Computed values

When BaMg2Si2O7 (C2/c) (+1.5% biaxial strain in the (001) plane) is calculated with LDA, the calculated electronic band gap is 4.45 eV.

Experiment gives BeO (P63mc) a volume of 6.90 Å³/atom (diffraction). When wurtzite BeO (P63mc) is calculated with PBEsol, the volume is 6.9 A^3/atom.

When Hf4CN (Cmmm) is calculated with r2SCAN, the lattice parameter a is 7.562 Å, the b is 7.578 Å, the c-axis lattice parameter is 3.292 Å, the ρ_calc is 13.03 g/cm³ and the nearest-neighbor distance averaged over all atoms is 2.244 Å.

When NiIr5 (Cmmm) (+2% biaxial strain in the (001) plane, other dimensions held) is calculated with PBEsol, the DOS near E_F (about ±0.2 eV) is 1.310 states/eV per atom, the strain energy E_s is 24.97 meV/atom and the ⟨σ_∥⟩ (tension positive) is 14.26 GPa.